Calculated properties

Experiment gives VP2 (C2/m) a density of 4.557 g/cm³ (X-ray) and a = 8.463, b = 3.105, c = 7.169 Å (Rietveld refinement of powder XRD, on the paper's own axes). Calculations on monoclinic VP₂ (space group C2/m) with r2SCAN yield a density of 4.588 g/cm3, an average nearest-neighbor distance of 2.367 Å, a lattice parameter a of 8.409 Å, a cell parameter along the b axis of 3.113 Å, a c lattice constant of 7.154 Å and a conventional-cell β of 119.2 deg.

With HSE06, we obtain for monoclinic Zn₃HgTeSe₃ (space group Pm) a density of 6.080 g/cm3, an average nearest-neighbor distance of 2.521 Å, a lattice parameter a of 5.928 Å, a cell parameter along the b axis of 4.187 Å, a c lattice constant of 8.376 Å and a conventional-cell β of 90.19 deg.

Calculations on orthorhombic InTeS (space group Cmcm) (at 4.5 GPa) with PBEsol yield a density of 6.434 g/cm3 and a volumetric change of -7.915 %.

Calculations on monoclinic BeBaGeO₄ (space group Cm) with HSE06 yield a density of 4.649 g/cm3, an average nearest-neighbor distance of 1.783 Å, a lattice parameter a of 8.927 Å, a cell parameter along the b axis of 5.388 Å, a c lattice constant of 5.094 Å and a conventional-cell β of 124.4 deg.